DFT results

crystal  space group  case  method  result  measured
Mo4S6SeTe  Pm  P = 4 GPa  GLLB-SC  directionally averaged hole effective mass (harmonic mean) 0.621 m_e  -
HfTe2  -  2D sheet  revPBE  density of states N(E) averaged over approximately E_F ± 0.2 eV 0.293 states/eV per atom  -
hexagonal B2Re  P6_3/mmc  -  PET-OMAD-S (machine-learned potential)  atomic volume 9 Å3/atom  volume = 9.08 Å³/atom (diffraction)
CaCrF4  I4/mcm  alternating spin-up and spin-down (101) planes  PBEsol  atomic volume 13 Å3/atom  -
Co3FeMnPd3  Pmmm  applied [100]–[001] shear of +1.5%  PW91  total magnetic moment per atom 1.4 Bohr magnetons per atom  -
Mn3CdZn2  Cmmm  -  PBEsol  density of states N(E) averaged over approximately E_F ± 0.2 eV 0.842 states/eV per atom; spin polarization near the Fermi level -51.48 %; maximum local spin moment 2.993 μ_B  -
GaInSb2  P3m1  -2.4% (10-10) biaxial strain  LDA  E_strain 11.47 meV atom⁻¹; direction-averaged in-plane stress σ_ip (positive for tension) -2.480 GPa  -
As3GaIn2  P3m1  -  r2SCAN  Hill shear modulus 32.28 GPa; E_VRH 82.24 GPa; C11 107.9 GPa; C12 38.44 GPa; C13 32.73 GPa; C33 121.8 GPa  -
MoS4Sn  -  2D sheet, with the lattice vectors of ZrSnS4  HSE06  theoretical electronic band gap 0.0 eV  -
YSc4AlN6  P4mm  -  PET-OMat-S (machine-learned potential)  atomic volume 12 Å3/atom  -
Mg2S3Zn  P-3m1  -  PBEsol  ρ 3.450 g/cm^3; average nearest-neighbor distance 2.552 Å; lattice parameter a 3.628 Å; length of lattice vector c 8.872 Å; mean distance between the sulfur site and the 6 closest atoms 2.564 Å  -
GeSe2Sn  Pmn2_1  +2.4% (010) biaxial strain  r2SCAN+rVV10  theoretical electronic band gap 1.0 eV  -
Sn3Ge2Si  Cm  -  r2SCAN  atomic volume 28 Å3/atom  -
In2GaSb3  P-3m1  -  LDA  density of states N(E) averaged over approximately E_F ± 0.2 eV 0.607 states/eV per atom  -
GeNi4Si3  Pm  -  revPBE  atomic volume 13 Å3/atom  -
BaCa2As2  P-3m1  -  PBEsol  ΔE_f -1.2 eV/atom  -